crystal	symmetry	case	functional	remark	calculated band gap [eV]	lab value
Ba3In2O3Te3	Imm2	-	PBEsol0	-	0.8	-
GaPbTe	R-3m	-	r2SCAN+rVV10	-	0.0	-
PtVSi	P63/mmc	+1.5% biaxial strain in the (0001) plane, other dimensions held	DFT-PBEsol	-	0.0	-
ordered W0.25Mo0.75S2	Cm	ε_[001] = +1%, uniaxial	GFN1-xTB (tight binding)	doubtful: it relaxed to a cell whose proportions differ from the given one's by over 8%	1.0	-
SnBiInTe4	-	sheet, +1.5% biaxial strain in its plane	DFT-PBE	-	0.4	-
ZrSi2O6	C222	under 6 GPa pressure	DFT-r2SCAN	-	5.6	-
YAl3Ga2N6	P3m1	-	GW (G0W0 from PBEsol)	-	1.5	-
K2NaInAs2	Ibam	-	DFT-PBEsol	-	0.7	-
CrFeRh4Ge2	R-3m	-	DFT-r2SCAN	-	0.0	-
bcc Fe	Im-3m	+1.2% uniaxial strain along [001]	DFT-PBEsol	-	0.0	unstrained Fe (Im-3m): band gap = 0 eV (a metal, no gap)
Ag2ZnC4N4S4	C2/c	+1.5% uniaxial strain along [100]	HSE06@PBE	-	4.3	-
wurtzite AlAs	P63mc	lattice fixed to that of GaAs	HSEsol	-	2.4	unstrained AlAs (phase not stated): band gap = 2.23 eV (4 K, indirect)